[GGA-PBEsol] GeSnO4 (Cmmm, no. 65) (remark: without LO-TO splitting): highest-frequency Γ mode without LO–TO splitting = 773 cm-1
[HSE] tetradymite-type Sb2SeTe2, +1.6% biaxial strain in the (0001) plane: calculated band gap = 0.0 eV; vs observed: unstrained Sb2SeTe2 (R-3m): band gap 0.34 eV (296 K, optical transmission)
[MACE-MPA-0 (machine-learned potential)] Pt3Ag (Pm-3m, no. 221): compression modulus = 186 GPa
[r²SCAN] In6PAs2Sb3 (Cm, no. 8), -0.5% biaxial strain in the (100) plane: average DOS within approximately ±0.4 eV of the Fermi level = 0.391 states/eV per atom, E_strain = 0.385 meV atom⁻¹, average in-plane stress (tensile positive) = -0.454 GPa
[MACE-MPA-0 (machine-learned potential)] Au4Co2Pd3Sb3 (P3m1, no. 156): lowest optical phonon frequency at Γ (imaginary shown as negative) = 10.18 cm-1
[LDA] NbNiSi (F-43m, no. 216), on the lattice of MoNiSi: average DOS within approximately ±0.2 eV of the Fermi level = 0.859 states/eV per atom, average Fermi velocity = 3.347 10⁵ m/s, largest on-site spin moment = 0.000 μ_B
[EAM (force field)] Co2PtNi2 (R3m, no. 160): compression modulus = 180 GPa
[GGA-PBEsol] InScO3 (P63/mmc): lowest optical phonon frequency at Γ (imaginary shown as negative) = 69.31 cm-1